| crystal | symmetry | system | expt. | functional | remark | result |
|---|---|---|---|---|---|---|
| NiTe2 | - | sheet | - | DFT (PBEsol) | - | near-Fermi-level density of states (DOS, window half-width ≈ 0.2 eV) 0.527 states/eV per atom |
| InGe | I-4m2 | - | - | DFT (PBEsol) | - | ρ 7.037 g/cm³; avg. NN distance rNN 2.819 Å; a-axis length 5.436 Å; length of lattice vector c 2.994 Å; average distance from the In site to its 6 nearest neighbors 2.877 Å |
| HfZr2SiO8 | Pmm2 | - | - | SevenNet-0+D3(BJ) (machine-learned potential) | - | softest optical mode frequency at q = 0 (negative if unstable) -264.5 1/cm |
| TlSe-type InTe | - | at 4 GPa | InTe (I4/mcm) at ambient pressure: density = 6.29 g/cm³ (298 K); InTe (TlSe type, I4/mcm) at ambient pressure: a = 8.44, c = 7.13 Å | DFT (PBE) | - | a-axis length 8.131 Å; length of lattice vector c 7.037 Å; ρ 6.922 g/cm³; avg. NN distance rNN 2.986 Å; shortest Te nearest-neighbour distance 2.837 Å; distance from tellurium to the furthest atom in its first coordination sphere 2.837 Å |
| TaNbN2 | C2 | -2.4% uniaxial strain along [100] | - | PET-OMat-S (machine-learned potential) | - | average volume per atom 10.9 Å³ per atom |
| TiV2NbO8 | Cmm2 | - | - | DFT (PBEsol) | - | near-Fermi-level density of states (DOS, window half-width ≈ 0.4 eV) 0.382 states/eV per atom; degree of spin polarisation around EF 85.56 %; maximum spin magnetic moment on a single atom 1.352 Bohr magnetons |
| GaS | - | isolated sheet | - | r²SCAN+D3(BJ) | without LO-TO splitting | highest-frequency Γ mode without LO–TO splitting 377 1/cm |
| WMoO6 | P21/m | -1% uniaxial strain along [001] | - | rev-vdW-DF2 | - | average volume per atom 12.6 Å³ per atom |
| TiO2 | P3221 | - | TiO2 (P42/mnm): volume = 10.41 Å³/atom (diffraction) | GFN1-xTB (tight binding) | - | average volume per atom 17.0 Å³ per atom |
| In3O4Cl | P4/mmm | - | - | MACE-MPA-0 (machine-learned potential) | without LO-TO splitting | highest-frequency Γ mode without LO–TO splitting 565 1/cm |
| NaCO2 | P21/c | +1% uniaxial strain along [010] | - | DFT-LDA | doubtful | directionally averaged hole effective mass (harmonic mean) 5.493 m0 |
| KLiHI | P4mm | - | - | PBE+D3(BJ) | - | calculated min. direct gap 3.998 eV |
| TaP | P-6m2 | - | - | DFT (PBE) | - | average volume per atom 15.9 Å³ per atom |
| AlTaO4 | C2/m | -1% biaxial strain in the (001) plane | - | DFT (PBEsol) | doubtful | directionally averaged hole effective mass (harmonic mean) 2.586 m0 |
| ScAgS2 | R3m | +3% shear strain between [0001] and [11-20] | - | DFT (PBEsol) | - | strain energy Es 0.764 meV/atom; shear component of the stress tensor 0.444 GPa |
| Rb2Mn3ZrF12 | R-3m | - | - | r2SCAN meta-GGA | - | net magnetic moment μ 0.28 μB per atom |
| CsBi2 | Fd-3m | - | - | DFT (PBEsol) | - | average volume per atom 37.3 Å³ per atom |
| 1T-SnSe2 | P-3m1 | -1% biaxial strain in the (0001) plane | - | PBE+D3(BJ) | without LO-TO splitting | highest-frequency Γ mode without LO–TO splitting 247 1/cm |
| Ge2Sb2Se2Te3 | Cm | +1.5% biaxial strain in the (001) plane | - | MACE-MPA-0 (machine-learned potential) | - | strain energy Es 2.972 meV/atom; mean biaxial stress (tension positive) 0.998 GPa |
| HfTiN2 | P4/mmm | +1% biaxial strain in the (100) plane | - | PET-OMat-S (machine-learned potential) | - | strain energy Es 3.282 meV/atom; mean biaxial stress (tension positive) 4.834 GPa |
| EuSc2PtSi3 | Pnma | - | - | PBE+U | - | net magnetic moment μ 1.04 μB per atom |
| Pb2ZrTiO6 | P4/mmm | started as P4/mmm | - | DFT (PBE) | - | formation energy per atom -2.34 eV per atom |
| Nb3TiO8 | Cmmm | - | - | r2SCAN meta-GGA | - | bulk modulus 255 GPa |
| MgZnAl4O8 | F-43m | - | - | DFT (PBE) | - | electron band mass 0.35 m0 |
| Sc2CO | R-3m | +1.6% biaxial strain in the (0001) plane, other dimensions held | - | LDA (VWN) | - | near-Fermi-level density of states (DOS, window half-width ≈ 0.2 eV) 0.070 states/eV per atom |
| InBPAs | P3m1 | - | - | PET-OMAD-S (machine-learned potential) | - | average volume per atom 19.1 Å³ per atom |
| α-Si3N4 | - | - | volume = 10.49 Å³/atom (diffraction) | DFT (PBEsol) | - | average volume per atom 10.5 Å³ per atom |
| TaWSe4 | P-6m2 | +1.5% uniaxial strain along [11-20] | unstrained W0.50Ta0.50Se2 (alloy, CdCl2 type, R-3m): density = 8.999 g/cm³ (powder, X-ray density) | PBE+D3(BJ) | - | a-axis length 3.363 Å; length of lattice vector c 12.48 Å; ρ 9.158 g/cm³; avg. NN distance rNN 2.560 Å; shortest Ta nearest-neighbour distance 2.577 Å; distance from tantalum to the furthest atom in its first coordination sphere 2.588 Å |
| LiIn2Sn | Fm-3m | - | - | BLYP | - | formation energy per atom -0.06 eV per atom |
| TaNbO5 | Pm | at 4 GPa | - | DFT-LDA | - | relative change in volume ΔV/V0 -1.899 % |
| RuTiSn | P63mc | on the lattice of CuTiSn | - | DFT (PBEsol) | - | near-Fermi-level density of states (DOS, window half-width ≈ 0.2 eV) 0.841 states/eV per atom |
| Ta2In3 | P4/m | - | - | DFT (PBEsol) | - | bulk modulus 127 GPa |